| crystal | symmetry | system | functional | remark | result | measured |
|---|---|---|---|---|---|---|
| β-InSe | P63/mmc | +1% uniaxial strain along [0001] | PET-MAD-S 1.6+D3(BJ) (machine-learned potential) | - | wavenumber of the lowest-lying optical phonon at the Brillouin zone centre (negative if imaginary) 16.56 cm^-1 | - |
| Mn12Si5 | R32 | - | PBEsol+DMFT | - | largest long-lived d-shell local moment in the paramagnetic state 1.572 Bohr magnetons; largest instantaneous d-shell moment m_inst 2.450 Bohr magnetons; mass enhancement m*/m 3.264 | - |
| Hf2SnSSe5 | P3m1 | - | PET-OMAD-S+D3(BJ) (machine-learned potential) | - | elastic stiffness c44 17.89 GPa; Poisson's ratio (Hill) 0.237 | - |
| PdNiCo2 | P2_1/m | in the unit cell of Co2NiCu | DFT-PBEsol | - | avg. NN distance rNN 2.403 Å; avg. NN distance at the Pd site (12 neighbors) 2.483 Å | - |
| half-Heusler PtTiGe | - | - | PBEsol+DMFT | - | largest long-lived d-shell local moment in the paramagnetic state 0.023 Bohr magnetons; largest instantaneous d-shell moment m_inst 1.573 Bohr magnetons | - |
| C2Cl4N3P | Cmcm | - | rev-vdW-DF2 | - | volume 19 A^3/atom | - |
| Hg3Pb4S3Se4 | R3m | - | DFT-PBEsol | - | formation energy from the elements -0.3 eV/atom | - |
| Cd2SrAs2 | P-3m1 | uniaxially strained by +1.6% along [0001] | DFT-PBEsol | without LO-TO splitting | highest Γ-point phonon frequency 169 cm^-1 | - |
| WAsS5 | C2/c | - | hybrid DFT (HSE06) | - | volume 23 A^3/atom | - |
| K2BaIrO5 | Immm | at 6 GPa | CHGNet 0.3.0 (machine-learned potential) | - | volume 15 A^3/atom | - |
| Ru8V | I4/mmm | - | MVS | - | DOS within ~0.2 eV of EF 1.173 states/eV per atom | - |
| Zn2RuZr3 | I4/mmm | I4/mmm atomic arrangement with 67% mixed pairs | AM05 | doubtful: it includes the strain energy of another functional's geometry | relative energy E_rel (reference: P4/mmm ordering) 41.42 meV atom⁻¹ | - |
| CuCo4Se8 | F-43m | - | GAM | - | DOS within ~0.4 eV of EF 0.711 states/eV per atom | - |
| GaB3N3P | Amm2 | - | vdW-DF3-opt2 | - | DOS within ~0.2 eV of EF 0.317 states/eV per atom | - |
| ZrSiS | P4/nmm | - | DFT (r2SCAN) | without LO-TO splitting | highest Γ-point phonon frequency 352 cm^-1 | highest zone-centre phonon = 347 cm⁻¹ (tetragonal PbFCl-type, single crystal, 300 K, Raman spectroscopy) |
| C22H24S4 | P-1 | - | SevenNet-l3i5+D3(BJ) (machine-learned potential) | - | wavenumber of the lowest-lying optical phonon at the Brillouin zone centre (negative if imaginary) 15.98 cm^-1 | - |